First-principles data

Measurements on PbCl2 (Pnma) find a volume of 25.91 Å³/atom (diffraction). r2SCAN+rVV10 predicts that PbCl2 (lead chloride) [No. 189] has a mean atomic volume of 25.0 Å³ per atom.
r2SCAN meta-GGA gives PdCuZn [Cmcm] a net magnetic moment μ of 0.00 Bohr magnetons per atom.
r2SCAN+U predicts that Li5VO2F4 [P31m] (no spin) has a density of 3.32 g/cm³.
r2SCAN meta-GGA predicts that La3NiN3 [No. 123] (element: Ni) has a mean Ni 2p3/2 core-level shift due to screening of -0.04 eV.
Experiment gives Hg4SiSe6 (Cc) a volume of 25.87 Å³/atom (diffraction). r2SCAN+rVV10 gives Hg4SiSe6 [No. 9] a mean atomic volume of 26.3 Å³ per atom.
r2SCAN meta-GGA predicts that LiSbP2Se6 [No. 163] has a formation enthalpy of -0.41 eV/atom.
r2SCAN meta-GGA gives LiTi2S4 [No. 12] a net magnetic moment μ of 0.00 Bohr magnetons per atom.
r2SCAN meta-GGA predicts that Cu3Ga5As2Se6 [No. 111] has a m_e* of 0.08 m_0.